The point defect P$_\text{i}$ in ordered GeSe$_{0.5}$S$_{0.5}$ in #11 was studied in the study of a defect in DD-RSH-CAM (on r2SCAN+rVV10's structures), where its depth of the defect donor level below the conduction band edge (DD-RSH-CAM functional) equals 0.95 eV, its E$_A$ − E$_{VBM}$ of the defect (DD-RSH-CAM) equals 0.55 eV and its deepest defect level from the nearest band edge (DD-RSH-CAM) equals 0.55 eV. Interstitial Co in Ba2ZnO3 in C2/c was studied in r2SCAN, against HSE06's band edges, where its position of the defect's donor level below E$_{CBM}$ equals 1.17 eV, its acceptor level position above E$_v$ equals 3.95 eV and its deepest defect transition level, from the nearer of the VBM and CBM equals 1.67 eV. Within r2SCAN+rVV10, wurtzite-kesterite Cu2ZnGeS4 is found to have a formation energy per atom of -0.6 eV per atom. AgInMo$_2$O$_8$ in #13 was studied in HSE06, where its net magnetic moment μ equals 0.0 μ_B/atom. Within r²SCAN, La$_7$YNb$_{24}$O$_{72}$ in #8 is found to have a density of 5.06 g cm⁻³, a decomposition energy ΔE$_d$ (compound minus competing phases) of 31 meV/atom and an atomisation energy per atom of 6.87 eV per atom. CaSnBr$_4$ in #12 was studied in rev-vdW-DF2, where its cell volume per atom equals 33 Å^3/atom. Within r²SCAN, Hf$_2$Zn$_3$Al$_3$ in #99 is found to have a density of 8.09 g cm⁻³, a decomposition energy ΔE$_d$ (compound minus competing phases) of 8 meV/atom, an atomisation energy per atom of 3.88 eV per atom and a total DOS at the Fermi energy of 0.26 per eV per atom. Ag2SeO4 in Fddd (gap: HSE06, wavelength: 589, thickness: 500) was studied in r2SCAN with independent particles and HSE06's gap, where its variation of the optical absorption onset with polarisation equals 0.09 eV, its optical absorption coefficient α at 589 nm equals 0.00 per μm, its theoretical maximum solar cell efficiency for a film 500 nm thick equals 6.8 % and its IPA optical dielectric constant equals 3.71. ordered Hf$_{0.5}$Zr$_{4.5}$In in #38 was studied in r²SCAN, where its formation energy per atom equals -0.1 eV per atom. Within RPBE, the (001) surface plane of TiNb$_2$C in #12 (remark: on the Ti side of (001), nearest to Ti) is found to have a ΔE‡(N$_2$* dissociation, RPBE) of 0.57 eV, a transition-state energy E$_{TS}$ for dissociative adsorption of N$_2$ with the RPBE functional of -2.89 eV and a RPBE dissociative adsorption energy of N$_2$ (adjacent fragments) of -4.86 eV. Within RPBE, the (010) surface of Cu2SiTe2Se in Imm2 (slab: large) (remark: relaxed again to a volume 8% larger than its try's) is found to have a ΔE$_{ads}$(OOH) at the RPBE level of 3.884 eV. Within the study of doping limits (r2SCAN, against HSE06's band edges), Ba6ThO8 in Fm-3m is found to have a CBM energy minus n-type Fermi-level pinning energy of -0.18 eV. Within r²SCAN, Ti$_3$SnC in #221 (NM calculation) is found to have a cell volume per atom of 15 Å^3/atom. Within DD-r2SCANH, Li$_2$C$_2$H$_2$N$_{10}$·3H$_2$O in #2 is found to have an offset of the lowest direct gap above the band gap computed with DD-r²SCANH of 0.06 eV. wurtzite GaAs in #186 was studied in a search for surface states (r2SCAN) (remark: may differ on a face or cut of like energy), where its calculated extent of unoccupied surface states into the band gap equals 0.00 eV, its calculated extension of filled surface states into the gap from the valence band edge equals 0.00 eV and its calculated energy range of the band gap covered by surface states equals 0.00 eV. Within HSE06, Li$_2$GeTe$_3$ in #44 is found to have a calculated energy band gap of 0.6 eV. Ho$_5$Co$_2$Bi in #140 was studied in r2SCAN+rVV10, where its elastic shear modulus equals 24 GPa and its Young's modulus (Y) equals 64 GPa. Within r²SCAN, the (310) surface plane of BaAg$_2$Au$_3$ in #63 is found to have a work function Φ of 3.4 eV. Within r2SCAN+D4, α-GeTe is found to have a cell volume per atom of 28 Å^3/atom. In experiments on GeTe (Fm-3m), the volume is 27.27 Å³/atom (diffraction). Within r²SCAN, the (001) surface plane of Zr$_5$Mo in #12 is found to have a work function Φ of 3.4 eV. Mn$_6$Ga$_2$C in #123 was studied in r²SCAN, where its highest magnetic moment on any atom equals 3.84 μB, its J$_s$ equals 0.49 T, its spin polarization ratio at the Fermi energy (absolute value) equals 17 % and its E(lowest non-FM order) − E(FM) equals -78 meV per magnetic atom. Within r²SCAN, LuNi$_2$Si$_2$ in #139 is found to have a density of 8.12 g cm⁻³, a decomposition energy ΔE$_d$ (compound minus competing phases) of -56 meV/atom, an atomisation energy per atom of 5.44 eV per atom and a total DOS at the Fermi energy of 0.59 per eV per atom. Within r2SCAN+rVV10, NaTi$_5$Te$_{10}$ in #2 is found to have a formation energy per atom of -0.9 eV per atom. The (101) surface plane of Ti$_2$CO in #141 was studied in r²SCAN, where its surface energy σ equals 1.8 J m⁻².